Computed values

trigonal ordered InP0.25As0.75 (#156)
functional: DFT (PBE)
remark: without LO-TO splitting
highest phonon wavenumber at q = 0 (without LO–TO splitting): 294 cm⁻¹

rhombohedral Si3C (#160), under uniaxial strain of -2% in the [0001] direction
functional: PET-OMAD-S (machine-learned potential)
remark: without LO-TO splitting
highest phonon wavenumber at q = 0 (without LO–TO splitting): 744 cm⁻¹

rhombohedral NbSe2 (#166), at the lattice parameters of NbS2
functional: PBE+D3(BJ)
remark: without LO-TO splitting
highest phonon wavenumber at q = 0 (without LO–TO splitting): 332 cm⁻¹

zinc blende InSb (#216), (001) in-plane biaxial strain of +3%, no out-of-plane cell relaxation
functional: DFT (r2SCAN)
remark: without LO-TO splitting
highest phonon wavenumber at q = 0 (without LO–TO splitting): 161 cm⁻¹
lab value: unstrained InSb (zincblende, F-43m): highest zone-centre phonon = 179.6 cm⁻¹ (300 K, polarized micro-Raman)

YRu3SnSi (P-6m2)
functional: DFT (PBE)
remark: without LO-TO splitting
highest phonon wavenumber at q = 0 (without LO–TO splitting): 376 cm⁻¹

rock salt ZrS (#225)
functional: DFT (r2SCAN)
remark: without LO-TO splitting
highest phonon wavenumber at q = 0 (without LO–TO splitting): 242 cm⁻¹

monoclinic ordered ZnSe0.75Te0.25 (#8)
functional: DFT (PBE)
remark: without LO-TO splitting
highest phonon wavenumber at q = 0 (without LO–TO splitting): 208 cm⁻¹

trigonal ordered Ga0.5Al0.5P (#156), at a pressure of 4 GPa
functional: GFN1-xTB (tight binding)
remark: without LO-TO splitting
highest phonon wavenumber at q = 0 (without LO–TO splitting): 428 cm⁻¹